Computed values

Calculations on RbLiSnO<sub>2</sub> (#12) with r2SCAN+rVV10 yield a density of 4.19 g/cm³, an energy above competing phases of 94 meV/atom and a cohesive energy of 3.97 eV/atom. Calculations on Ba2HfO4 (I4/mmm) with HSE06 hybrid DFT yield a calculated least direct gap of 5.05 eV and a calculated band gap with spin-orbit coupling of 4.85 eV. With r2SCAN+rVV10, we obtain for Cs<sub>8</sub>Cu<sub>16</sub>PtV<sub>7</sub>Se<sub>32</sub> (#1) a volume of 25.9 Å³/atom. Calculations on MgIn<sub>2</sub>N<sub>2</sub> (#194) with r2SCAN+rVV10 yield a formation energy of -0.41 eV/atom. Calculations on Sr3TiO5 (P4/ncc) with r2SCANh yield a formation energy of -3.23 eV/atom. Calculations on DyIrGe (#62) with r2SCAN meta-GGA yield a density of 12.76 g/cm³, an energy above competing phases of -34 meV/atom and a states at Fermi level of 0.32 per eV per atom. With r2SCAN meta-GGA, we obtain for a (100)-oriented surface of rock-salt dysprosium antimonide a surface energy of 0.62 J/m2. With r2SCAN+U, we obtain for NiV2O6 (C2/c) a volume of 13.1 Å³/atom. In the lab, NiV2O6 (P-1) shows a volume of 10.88 Å³/atom (diffraction). Calculations on Cs<sub>7</sub>MnPd<sub>4</sub>I<sub>24</sub> (#8) with HSEsol yield a density of 5.20 g/cm³ and an energy above competing phases of 45 meV/atom. Calculations on Mn<sub>2</sub>Fe<sub>3</sub>Ga<sub>3</sub> (#47) with r2SCAN meta-GGA yield a bulk modulus of 114 GPa. With r2SCAN meta-GGA, we obtain for a (11-23)-oriented surface of Zr<sub>3</sub>N (#167) an adsorption energy of H by r2SCAN of -1.522 eV. With r2SCAN meta-GGA, we obtain for Bi<sub>2</sub>O<sub>2</sub>Se (bismuth oxyselenide) (#139) a shear modulus of 27 GPa and a Young's modulus of 74 GPa. In the lab, Bi2O2Se (I4/mmm) shows a Young's modulus of 59.9 GPa. Calculations on Sc<sub>5</sub>SiSe<sub>4</sub> (#87) with r2SCAN meta-GGA yield a shear modulus of 52 GPa and a Young's modulus of 129 GPa. With DFT (PBEsol), we obtain for a (102)-oriented surface of ScSnO (#129) a work function of 4.01 eV. Calculations on the dilute limit of As doping in Ti<sub>3</sub>C (#71) with r2SCAN meta-GGA yield a heat of solution of As of -0.40 eV, a heat of solution of As at saturation of 2.55 eV and a change of volume by one atom of As of 14.9 Å³. Calculations on ordered KMg<sub>0.5</sub>Zn<sub>0.5</sub>F<sub>3</sub> (#225) with r2SCAN meta-GGA yield a bulk modulus of 81 GPa.